C15H13FO2 (P-1, No. 2)
functional: HSE
calculated direct gap E_g^dir: 4.24 eV
calculated E_g (with SOC): 4.20 eV

LiNa2S4V (Pmn21, No. 31)
functional: HSE
calculated direct gap E_g^dir: 2.21 eV
calculated E_g (with SOC): 2.21 eV

CuO3Ta (R-3, No. 148)
functional: HSE
calculated direct gap E_g^dir: 2.98 eV
calculated E_g (with SOC): 2.94 eV
calculated minimum direct band gap with spin-orbit coupling: 2.94 eV
experiment: CuO3Ta (R-3c): band gap = 2.23 eV (powder, diffuse reflectance)

CrCsHO4 (P21/c, No. 14)
functional: r²SCAN
calculated direct gap E_g^dir: 3.18 eV

Ag3KSe4V (P-43m, No. 215)
functional: HSE
calculated direct gap E_g^dir: 1.61 eV

Cs2NaSb2Tl (Ibam, No. 72)
functional: HSE
calculated direct gap E_g^dir: 0.76 eV
calculated E_g (with SOC): 0.47 eV
calculated minimum direct band gap with spin-orbit coupling: 0.57 eV

ordered KMg0.5Zn0.5P (Ibam, No. 72)
functional: HSE
calculated direct gap E_g^dir: 2.10 eV
calculated E_g (with SOC): 2.04 eV

C14H16N2O (P-1)
functional: HSE
calculated direct gap E_g^dir: 3.25 eV
calculated E_g (with SOC): 3.25 eV

AsCFeLi2O7 (P21/m, No. 11)
functional: HSE
calculated direct gap E_g^dir: 3.71 eV

NaMg3(HPO4)2(PO4) (C2/c)
functional: HSE
calculated direct gap E_g^dir: 7.43 eV
calculated E_g (with SOC): 7.43 eV

K2O6PuSc (Fm-3m, No. 225)
functional: HSE
calculated direct gap E_g^dir: 2.94 eV

O3-NaS2Ti
functional: HSE
calculated direct gap E_g^dir: 1.94 eV

Cs2HfCl8 (C2/m)
functional: HSE
calculated direct gap E_g^dir: 4.16 eV
calculated E_g (with SOC): 4.14 eV
calculated minimum direct band gap with spin-orbit coupling: 4.16 eV

La2MgVO6 (P21/c)
functional: HSE
calculated direct gap E_g^dir: 2.79 eV

AsLi2NPu (I4/mcm, No. 140)
functional: HSE
calculated direct gap E_g^dir: 0.77 eV

AlTi4Te8 (F-43m)
functional: HSE
calculated direct gap E_g^dir: 0.56 eV

BaMg2N2 (P-3m1)
functional: r²SCAN
calculated direct gap E_g^dir: 1.65 eV

RbNa2Pu2O7 (Cmcm)
functional: HSE
calculated direct gap E_g^dir: 2.23 eV

Bi2IrO8Y (Cmmm, No. 65)
functional: HSE
calculated direct gap E_g^dir: 0.64 eV

C16H12N2O (P-1, No. 2)
functional: HSE
calculated direct gap E_g^dir: 3.78 eV
calculated E_g (with SOC): 3.73 eV

Cs2F6KTl (Fm-3m, No. 225)
functional: HSE
calculated direct gap E_g^dir: 6.07 eV
calculated E_g (with SOC): 5.83 eV
calculated minimum direct band gap with spin-orbit coupling: 6.05 eV

EuF4Sr (P4/mmm, No. 123)
functional: HSE
calculated direct gap E_g^dir: 2.65 eV

CuNbO3 (R-3)
functional: r²SCAN
calculated direct gap E_g^dir: 1.31 eV
experiment: CuNbO3 (C2/m): smallest direct gap = 2.09 eV (powder, diffuse reflectance)

GaMnSe4Tl2 (I-4, No. 82)
functional: r2SCAN+rVV10
calculated direct gap E_g^dir: 0.59 eV
calculated E_g (with SOC): 0.50 eV